Task: estimate the r²SCAN+rVV10 result for monoclinic Na$_2$OH$_6$F$_6$ (P2$_1$/c).
Answer: E$_{form}$ -1.96 eV/atom

Q: What does HSEsol give for rhombohedral SrBaO$_2$ (R$\bar{3}$m)?
A: The mean atomic volume is 18.1 Å^3/atom.

Q: What does r2SCAN give for tetragonal InBr$_2$ (I$\bar{4}$)?
A: The mean atomic volume is 37.5 Å^3/atom.

Task: estimate the r2SCAN result for Th3NbSn4Ge (P-31m).
Answer: mean atomic volume 25.9 Å^3/atom

Q: What does HSE06 give for Hg3OCl (I213)?
A: The computed lowest direct bandgap is 1.57 eV.

Q: What does PBE give for MnGeTe3 (R-3)?
A: The net spin moment is 0.68 μ_B/atom.

Q: What does HSE06 give for monoclinic Cu$_2$GeS$_3$?
A: The computed lowest direct bandgap is 0.95 eV.
As measured, it has a band gap of 1.59 eV (exciton photoluminescence).

Task: estimate the r2SCAN result for tetragonal K2TiP2 (I-42d, #122).
Answer: mass density 2.28 g/cm3, formation energy with respect to competing phases 128 meV atom⁻¹ and E$_{coh}$ per atom 3.34 eV/atom

Task: estimate the r²SCAN+U result for monoclinic Ni$_7$Zn$_2$O$_{10}$ (C2/m) (remark: the magnetic order is undecided).
Answer: maximum local magnetic moment 1.65 Bohr magnetons, magnetization 0.00 T and FM stabilisation energy against the most favourable competing order -57 meV per magnetic atom

Q: What does PBEsol give for rhombohedral Sn$_4$Ni$_5$Hf$_4$ (R3m)?
A: The net spin moment is 0.00 μ_B/atom.

Q: What does r²SCAN+rVV10 give for orthorhombic TlS (Immm)?
A: The mass density is 6.48 g/cm3, the formation energy with respect to competing phases is 97 meV atom⁻¹ and the E$_{coh}$ per atom is 2.95 eV/atom.
When TlS (tetragonal, I4/mcm) is measured, the density is 7.61 g/cm³.

Task: estimate the r²SCAN+rVV10 result for orthorhombic Cr$_2$Se$_2$BrCl (Pmm2) (remark: the magnetic order is undecided).
Answer: net spin moment 1.00 μ_B/atom

Task: estimate the r2SCAN result for orthorhombic IrReV (Pnma).
Answer: E$_{form}$ -0.32 eV/atom

Q: What does HSE06 give for Mg2SnS4 (I-4)?
A: The computed energy gap is 3.20 eV.
As measured, Mg2SnS4 (orthorhombic, Pnma) has a band gap of 2.05 eV (approximate).

Task: estimate the r²SCAN+rVV10 result for monoclinic TaRbSe$_3$ (C2/m) (no spin).
Answer: computed energy gap 0.41 eV

Q: What does r2SCAN give for tetragonal Sn$_4$TcSc (I4/mcm)?
A: The mean atomic volume is 22.2 Å^3/atom.

Task: estimate the r2SCAN result for monoclinic MoV$_2$O$_6$ (C2/m).
Answer: maximum local magnetic moment 1.22 Bohr magnetons, magnetization 0.50 T, abs((N_↑ − N_↓)/(N_↑ + N_↓)) at E$_F$ 100 % and FM stabilisation energy against the most favourable competing order 50 meV per magnetic atom

Task: estimate the PET-OMat, harmonic (on a structure that the potential relaxed and DFT didn't) result for Cs2U3Ge2O13 (R-3m).
Answer: lowest Γ-point optical phonon frequency from a machine-learned potential (negative if imaginary) -53 cm-1, highest Γ-point phonon frequency without LO-TO splitting (machine-learning potential) 892 cm-1, lowest cell-doubling zone-boundary phonon frequency (MLIP, imaginary modes shown as negative) -72 cm-1, imaginary soft-mode frequency from an ML potential (most negative value, 0 if none) -72 cm-1 and phonon ω$_{max}$ (MLIP) 892 cm-1

Q: What does HSE06 give for Ag2BeBr4 (I-42m)?
A: The computed lowest direct bandgap is 3.74 eV.

Task: estimate the r²SCAN+U result for γ-Fe$_2$SiO$_4$.
Answer: maximum local magnetic moment 3.50 Bohr magnetons, magnetization 0.00 T and FM stabilisation energy against the most favourable competing order -6 meV per magnetic atom
Experimentally, Fe2SiO4 (Pnma) has an ordered moment of 4.41 μB (single crystal, for Fe, single-crystal neutron diffraction).

Task: estimate the PBE result for delafossite CuTaN2 (R-3m).
Answer: mass density 8.99 g/cm3, formation energy with respect to competing phases 164 meV atom⁻¹ and E$_{coh}$ per atom 6.08 eV/atom

Task: estimate the r²SCANh result for trigonal Lu$_8$Na$_3$K$_3$O$_{15}$ (P3m1).
Answer: computed lowest direct bandgap 3.76 eV, mass density 7.43 g/cm3 and formation energy with respect to competing phases 53 meV atom⁻¹

Task: estimate the PBE result for rhombohedral WIn$_6$O$_{12}$ (R$\bar{3}$).
Answer: mean atomic volume 12.8 Å^3/atom
When WIn6O12 (R-3) is measured, the volume is 12.19 Å³/atom (diffraction).

Q: What does r2SCAN give for orthorhombic OsNi$_2$Re$_2$ (Ama2)?
A: The net spin moment is 0.00 μ_B/atom.